Simulation summary

hexagonal WC [P-6m2], +0.75% biaxial strain in the (10-10) plane by r²SCAN -> calculated bandgap 0.00 eV [observed: unstrained WC (P-6m2): band gap 0 eV (a metal, no gap)]
CaCN2 [R-3m], +1.6% biaxial strain in the (0001) plane by GW (G0W0@PBE) -> calculated bandgap 5.35 eV
B1 magnesia by GW (G0W0@PBE) -> calculated bandgap 7.21 eV [observed: band gap 7.8 eV (direct)]
tetragonal Au1 Hf2 [I4/mmm] by r²SCAN -> calculated bandgap 0.00 eV
zinc-blende BP [F-43m], -0.75% uniaxial strain along [111] by GW (G0W0@PBE) -> calculated bandgap 1.85 eV [observed: unstrained BP (adamantine, F-43m): band gap 2.0 eV (300 K)]
trigonal Al1 N3 Sc1 Y1 [P3m1], -3% biaxial strain in the (0001) plane by PW91 -> calculated bandgap 0.32 eV
β-cristobalite silicon dioxide [I-42d] by PBEsol -> calculated bandgap 5.78 eV [observed: SiO2 (phase not stated): band gap 9.0 eV (300 K)]
half-Heusler LiInSi by HSE06 -> calculated bandgap 0.66 eV
orthorhombic Ag1 Mo1 [Pmma], on the lattice of MoIr by LDA+SOC -> calculated bandgap 0.00 eV
cubic Pd1 Si1 Zr1 [F-43m] by HSE03 -> calculated bandgap 0.91 eV
2H-SiC [P63mc], -1.5% biaxial strain in the (10-10) plane by PBE+D3(BJ) -> calculated bandgap 2.21 eV [observed: unstrained SiC (2H, P63mc): band gap 3.2 eV]
tetragonal Cd2 S1 Te1 [P-4m2], +1.5% biaxial strain in the (001) plane by AM05 -> calculated bandgap 0.56 eV
rhombohedral barium titanium oxide, at 2.5 GPa by GW (G0W0@LDA) -> calculated bandgap 3.69 eV [observed: BaTiO3 (P4mm) at ambient pressure: band gap 3.1 eV (powder, diffuse reflectance)]
cubic ruthenium aluminide [Pm-3m], on the lattice of RuSi by r²SCAN -> calculated bandgap 0.00 eV [observed: unstrained RuAl (Pm-3m): band gap 0 eV (metallic, no gap)]
rock-salt lead(II) telluride [Fm-3m], +0.75% biaxial strain in the (001) plane by PBE -> calculated bandgap 0.80 eV [observed: unstrained PbTe (Fm-3m): band gap 0.3 eV (298 K)]
Mo3Ir [Pm-3n] by r²SCAN -> calculated bandgap 0.00 eV [observed: band gap 0 eV (a metal, no gap)]
tetragonal Cd1 S3 Zn2 [I-4m2] by PBE0@PBE -> calculated bandgap 3.48 eV
trigonal Ge1 Si7 [P3m1] by PBEsol -> calculated bandgap 0.26 eV
zinc-blende CdTe [F-43m], +1% biaxial strain in the (001) plane, other dimensions held by HSE06@PBE -> calculated bandgap 1.35 eV [observed: unstrained CdTe (β, F-43m): band gap 1.44 eV (300 K)]
BN [P-6m2], started as P-6m2 by rev-vdW-DF2 -> calculated bandgap 4.29 eV [observed: optical gap 6.04 eV (deep-UV cryogenic micro-photoluminescence of the exciton)]
trigonal zinc silicon nitride [P3m1], at 3 GPa by SCAN -> calculated bandgap 1.22 eV
tetragonal Al1 In1 P2 [P-4m2], -3.6% uniaxial strain along [100] by PBE -> calculated bandgap 1.34 eV [observed: Al0.5In0.5P (alloy, F-43m): smallest direct gap 2.69 eV (film, 5 K)]
cubic barium fluoride, -1.5% uniaxial strain along [110] by HSE06@PBE -> calculated bandgap 8.90 eV [observed: unstrained BaF2 (Fm-3m): band gap 10.6 eV (probably a direct gap, at 298 K, by two-photon absorption)]
tetragonal C2 Si1 Ti1 [P-4m2] by HSEsol -> calculated bandgap 1.54 eV